Calculated properties

1. WSe2 (P-6m2), +1.8% shear strain between [11-20] and [1-100]: rev-vdW-DF2 hole effective mass (harmonic mean over directions) 1.000 m0, strain energy per atom 1.605 meV per atom, τ_shear 1.342 GPa; vs measured: WSe2 (monolayer, P63/mmc): hole mass 0.45 m_e (monolayer, temperature dependence of Shubnikov-de Haas oscillation amplitude)
2. TiRh4Zn2Ge (P4/mmm), +1% biaxial strain in the (001) plane: MGGAC electronic density of states near the Fermi level (within about 0.2 eV) 0.320 states/eV per atom
3. Cs2PuO2Br4 (C2/m): PBEsol+SOC net magnetization 0.19 μ_B/atom
4. PdZn (Pmmn): HISS calculated bandgap 0.00 eV
5. ZnIn2Se4 (P-42m): r²SCAN compression modulus 41 GPa
6. Cu2ZrSe2Te (Imm2): HSE06 (remark: doubtful: it includes the strain energy of another functional's geometry) ΔHf -0.65 eV atom⁻¹
7. ZrSn2S4Se2 (C2/m): rev-vdW-DF2 calculated minimum direct energy gap 0.418 eV
8. SiI4 (I-43m): M06-2X calculated minimum direct energy gap 5.678 eV, median photon energy hν for optical transitions 10.93 eV
9. bismuthinite (Bi2S3) (Pnma), +3% biaxial strain in the (100) plane: HSE06+D3(BJ) calculated minimum direct energy gap 2.102 eV; vs measured: Bi2S3 (Pnma): smallest direct gap 1.7 eV (electrodeposited film)
10. InGeTe3 (P-31m): rev-vdW-DF2 calculated minimum direct energy gap 0.516 eV
11. Cs4Hg4Tl4BiSb3 (R3m): PBEsol (remark: doubtful: the cell's symmetry or starting geometry may have kept it from a lower structure) atomic volume 38.1 A^3/atom
12. MnCo2Pt8 (C2/m): PBEsol density ρ 18.52 g cm⁻³, average nearest-neighbor distance 2.647 angstrom, unit-cell parameter a 13.82 angstrom, b-axis lattice constant 3.841 angstrom, unit-cell edge length c 6.080 angstrom, conventional unit-cell parameter β 105.6 °
13. Ag2CdSnSe3Te (Ama2): PBEsol ΔHf -0.21 eV atom⁻¹
14. Fe7Co5MnNi (P4mm): PBEsol (remark: doubtful) ΔHf 0.02 eV atom⁻¹
15. SrCaSnP2 (Cmc21): PBEsol (remark: doubtful: the gap is so narrow that the bands may be inverted) me* 0.46 m0
16. cubic perovskite TlMnF3, +1% uniaxial strain along [001]: PBEsol net magnetization 0.00 μ_B/atom
17. Pb4HgS5 (R-3m): r²SCAN calculated bandgap 0.82 eV
18. CoNi7 (Fm-3m): SevenNet-0 (machine-learned potential) (remark: without LO-TO splitting) ω_max(Γ) 320 cm-1
19. MnPdGa2 (P4/mmm): LDA (remark: not the ground state) calculated bandgap 0.00 eV
20. GdNiO2 (P4/mmm): r2SCAN+SOC calculated bandgap 0.00 eV
21. ZrRh6Ga (P4/mmm): PET-OMat-S (machine-learned potential) ΔHf -0.48 eV atom⁻¹
22. CrPt (P4/mmm), -1% uniaxial strain along [001]: PBEsol+DMFT highest long-lived on-site d-electron moment in the paramagnetic (PM) phase 2.066 Bohr magnetons, maximum instantaneous local moment of a d shell 2.839 Bohr magnetons
23. rocksaline MgWN2, +2% biaxial strain in the (0001) plane, other dimensions held: MN12-SX calculated minimum direct energy gap 2.457 eV
24. SrCa4Ag5 (P4/mmm): PET-OMat-S (machine-learned potential) C44 16.09 GPa, ν (Hill average) 0.329, vL (polycrystal) 3.271 km/s, isotropic aggregate VS 1.652 km/s, Debye temperature from elastic wave velocities 184.5 K